Simulation summary

* BiBr2F (space group Immm, no. 71): optB86b-vdW E_f -1.28 eV atom⁻¹
* lime (CaO): r2SCAN, of the electrons alone, at long wavelengths index of refraction (n) 1.877, optical anisotropy Δn 0.000; vs measured: refractive index 1.83 (at 589.3 nm, 293 K)
* Sc2Cu2In (space group P4/mbm): r2SCAN volume 17.9 Å3/atom
* FeIr3 (space group P4/mmm, no. 123): r2SCAN net magnetic moment μ 0.00 μB per atom
* GaSiS (space group R-3m, no. 166): r2SCAN+rVV10 DOS effective mass of electrons m_de 0.20 m_e, lightest principal electron mass 0.20 m_e, maximum directional electron effective mass 0.24 m_e, interband spacing to the next-higher band at the electron band edge 1.10 eV, hole DOS mass 1.01 m_e, minimum eigenvalue of the hole effective-mass tensor 0.21 m_e
* SnPO3F (space group Cc, no. 9): r2SCAN net magnetic moment μ 0.00 μB per atom
* 1T-SnSe2 (space group P-3m1, no. 164): HSE06+D3 volume 24.6 Å3/atom; vs measured: volume 25.74 Å³/atom (diffraction)
* CsW4S8 (space group P-1, no. 2): r2SCAN+rVV10 volume 24.5 Å3/atom
* BaPdBi (space group P213, no. 198): r2SCAN+rVV10 crystal density 7.92 g/cc, decomposition energy ΔE_d (compound minus competing phases) 64 meV per atom, cohesive energy 3.85 eV atom⁻¹, density of states at the Fermi energy 0.21 per eV per atom
* BaHI (space group P-6m2, no. 187): HSE06 with spin-orbit coupling HSE06 spin splitting at the conduction band minimum 0.000 meV, HSE06+SOC band gap 3.95 eV, valence-band-edge spin splitting calculated with HSE06 0.000 meV, HSE06 conduction-band-edge Rashba constant 0.00 eV Å, Rashba parameter at the valence band maximum (HSE06) 0.00 eV Å, difference between the minimum direct gap and the fundamental gap (HSE06+SOC) 0.62 eV
* Li2CuP (space group P63/mmc, no. 194): r2SCAN intrinsic resistivity at 300 K 29.2 uOhm cm
* CsB3O5 (space group P212121), gap: HSE06, wavelength: 589, thickness: 500: r2SCAN with independent particles and HSE06's gap, at 589 nm refractive index at 589 nm (for photon energies below the direct gap) 1.58, birefringence Δn at 589 nm for a photon energy below the direct gap 0.039